Simulation summary

According to SCAN, HfZrO4 (HZO) in P-4m2, tetragonal has a computed smallest direct gap of 4.829 eV. According to HSE06@PBE, a 2D slab of SnSe2 (tin diselenide) (-1.2% in-plane uniaxial strain perpendicular to the shortest lattice vector) has an electron affinity of 5.15 eV. Experimentally, BaCd2As2 (P-3m1) has a band gap of 0.73 eV (powder, photoluminescence). At the DFT-PBE level, CaAl2Si2-type BaCd2As2 (remark: doubtful: the gap is so narrow that the bands may be crossed or inverted) shows a computed band gap of 0.14 eV. At the DFT-PBEsol level, t-hafnium oxide (-1.5% biaxial strain in (001), no Poisson relaxation) shows a hole mass (harmonic mean over directions) of 1.125 m_e, an energy relative to the unstrained cell of 10.67 meV/atom and a mean in-plane stress, positive in tension of -10.38 GPa. In experiments on Si0.75Ge0.25 (diamond-type random alloy, Fd-3m), the highest zone-centre phonon is 502 cm⁻¹ (film, 300 K, Raman scattering). According to SevenNet-0 (machine-learned potential), GeSi3 in P2/m (-2.4% biaxial strain in the (100) plane) (remark: without LO-TO splitting) has a highest zone-center phonon of 409 cm⁻¹. At the SCAN level, Mo1 N2 W1 in P-6m2, hexagonal (biaxially strained by +2.4% in the (0001) plane) shows a density of states within about 0.4 eV of the Fermi level of 0.438 states/eV per atom. According to rigid-ion Morse (force field), Mg3 O4 Zn1 in C2/m, monoclinic (biaxially strained by +1.5% in the (001) plane) has a volume of 9.6 Å³ per atom. Experimentally, Ru (hcp, P63/mmc) has a bulk modulus of 320.8 GPa. At the PET-OMat-S (machine-learned potential) level, face-centered cubic ruthenium shows a bulk modulus of 293 GPa. According to DFT-PBE, Gd1 Ni1 Ru1 Si2 in I-4m2, tetragonal has a magnetic moment of 1.42 μB per atom. According to MS2, Si2 Sn1 in P3m1, trigonal (remark: doubtful) has a density of states within about 0.4 eV of the Fermi level of 0.120 states/eV per atom. At the DFT-r2SCAN level, CrBiMoSb3 in Pm (remark: doubtful: it includes the strain energy of another functional's geometry) shows a formation energy of 0.13 eV per atom. At the SevenNet-l3i5 (machine-learned potential) level, LiVF4 in I41md (+2.4% biaxial strain in the (100) plane) shows a volume of 11.9 Å³ per atom.